Computed values

We ran MACE-MPA-0+D3(BJ) (machine-learned potential) on RbInZr2O6 (space group I-42m) (at 4 GPa) (remark: without LO-TO splitting) and found that its top optical phonon is 768 cm⁻¹.

We ran PET-OMat-S+D3(BJ) (machine-learned potential) on monoclinic ordered In0.75Ga0.25Se (space group Cm) (uniaxially strained by +2.4% along [010]) (remark: without LO-TO splitting) and found that its top optical phonon is 248 cm⁻¹.

When cubic TiAs (space group Fm-3m) (-1.5% biaxial strain parallel to (001)) is calculated with PET-OMat-S (machine-learned potential) (remark: without LO-TO splitting), the top optical phonon is 283 cm⁻¹.

When Ge5Si3 (space group P3m1) (+1.5% biaxial strain in the (0001) plane) is calculated with GFN1-xTB (tight binding) (remark: without LO-TO splitting), the top optical phonon is 318 cm⁻¹.

We ran DFT (r2SCAN) on an atomically thin sheet of MoTe2 (remark: without LO-TO splitting) and found that its top optical phonon is 293 cm⁻¹.

When rhombohedral Al4P2AsSb (space group R3m) is calculated with PET-OMat-S (machine-learned potential) (remark: without LO-TO splitting), the top optical phonon is 422 cm⁻¹.

We ran optB88-vdW on γ-InSe (uniaxially strained by +1% along [0001]) (remark: without LO-TO splitting) and found that its top optical phonon is 216 cm⁻¹. As measured, unstrained InSe (gamma (layered), R3m) has a highest zone-centre phonon of 227 cm⁻¹ (Raman).

When rhombohedral Sc2InAl2N5 (space group R-3m) (uniaxially strained by -1% along [0001]) is calculated with DFT (PBEsol) (remark: without LO-TO splitting), the top optical phonon is 715 cm⁻¹.

When AgAlSTe (space group R3m) is calculated with SevenNet-l3i5 (machine-learned potential) (remark: without LO-TO splitting), the top optical phonon is 288 cm⁻¹.

When HfSiC2 (space group P3m1) is calculated with SevenNet-0 (machine-learned potential) (remark: without LO-TO splitting), the top optical phonon is 825 cm⁻¹.

We ran DFT (r2SCAN) on an atomically thin sheet of GaTe (remark: without LO-TO splitting) and found that its top optical phonon is 290 cm⁻¹.

We ran PBEsol+D3(BJ) on orthorhombic SnO (space group Pmn21) (uniaxially strained by +1% along [001]) (remark: doubtful: it relaxed to a cell whose proportions differ from the given one's by over 8%; without LO-TO splitting) and found that its top optical phonon is 458 cm⁻¹.

We ran DFT (PBE) on cubic Pt3Au (space group Pm-3m) (remark: without LO-TO splitting) and found that its top optical phonon is 173 cm⁻¹.

When CuPt-ordered Ga0.5Al0.5As (uniaxially strained by -1.5% along [1-100]) is calculated with PET-OMat-S (machine-learned potential) (remark: without LO-TO splitting), the top optical phonon is 351 cm⁻¹.

We ran DFT (r2SCAN) on SiSn (space group Pmma) (remark: without LO-TO splitting) and found that its top optical phonon is 404 cm⁻¹.

We ran MACE-MPA-0 (machine-learned potential) on tetragonal TlYGe2N4 (space group I-4) (remark: without LO-TO splitting) and found that its top optical phonon is 692 cm⁻¹.

We ran DFT (PBEsol) on NiCoAl2 (space group P4/mmm) (remark: without LO-TO splitting) and found that its top optical phonon is 385 cm⁻¹.

We ran SevenNet-0 (machine-learned potential) on Mn2PI (space group Cm) (remark: doubtful: it relaxed to a cell whose proportions differ from the given one's by over 8%; without LO-TO splitting) and found that its top optical phonon is 306 cm⁻¹.

We ran PET-OMAD-S (machine-learned potential) on Cu3Mg3P4 (space group P-43m) (remark: without LO-TO splitting) and found that its top optical phonon is 358 cm⁻¹.

We ran DFT (r2SCAN) on trigonal Hg4S2SeTe (space group P3m1) (keeping the Cd4S2SeTe lattice) (remark: without LO-TO splitting) and found that its top optical phonon is 271 cm⁻¹.

When alpha-CsPbBr3 (+1.5% shear, axes [110] and [001]) is calculated with DFT (PBEsol) (remark: without LO-TO splitting), the top optical phonon is 94 cm⁻¹.

When tetragonal HgSnSTe (space group P4/mmm) is calculated with PET-OMat-S (machine-learned potential) (remark: without LO-TO splitting), the top optical phonon is 161 cm⁻¹.

We ran MACE-MPA-0 (machine-learned potential) on Y2MnNiO6 (space group P-6m2) (remark: without LO-TO splitting) and found that its top optical phonon is 670 cm⁻¹.

We ran AM05 on rhombohedral ordered Hg0.5Zn0.5Te (space group R3m) (remark: without LO-TO splitting) and found that its top optical phonon is 190 cm⁻¹.

We ran MACE-MPA-0 (machine-learned potential) on HgTe (space group F-43m) (+1.6% uniaxial strain along [110]) (remark: without LO-TO splitting) and found that its top optical phonon is 97 cm⁻¹. Measurements on HgTe (zinc blende, F-43m) find a highest zone-centre phonon of 116 cm⁻¹ (film, 1.5 K, resonant Raman scattering).

When cubic ZrPtSi (space group F-43m) (-1.5% biaxial strain parallel to (001)) is calculated with PET-MAD-S 1.6+D3(BJ) (machine-learned potential) (remark: without LO-TO splitting), the top optical phonon is 295 cm⁻¹.

When tetragonal GeO2 (uniaxially strained by -1% along [001]) is calculated with DFT-LDA (remark: without LO-TO splitting), the top optical phonon is 855 cm⁻¹. Experimentally, unstrained GeO2 (rutile-type, P42/mnm) has a highest zone-centre phonon of 873 cm⁻¹ (300 K, micro-Raman spectroscopy).

When tetragonal Li4AsH (space group I41/a) (uniaxially strained by -1.5% along [001]) is calculated with r2SCAN+D3(BJ)-ATM (remark: without LO-TO splitting), the top optical phonon is 964 cm⁻¹.

We ran MACE-MPA-0 (machine-learned potential) on an atomically thin sheet of VSeTe (keeping the MoSeTe lattice) (remark: without LO-TO splitting) and found that its top optical phonon is 277 cm⁻¹.

We ran PET-OMat-S (machine-learned potential) on TiCu3Al8 (space group C222) (remark: without LO-TO splitting) and found that its top optical phonon is 387 cm⁻¹.

We ran PET-MAD-S 1.6 (machine-learned potential) on orthorhombic InAsF4 (space group Cmmm) (remark: without LO-TO splitting) and found that its top optical phonon is 424 cm⁻¹.

We ran PET-OMat-S (machine-learned potential) on CuInSSe (space group R3m) (remark: without LO-TO splitting) and found that its top optical phonon is 210 cm⁻¹.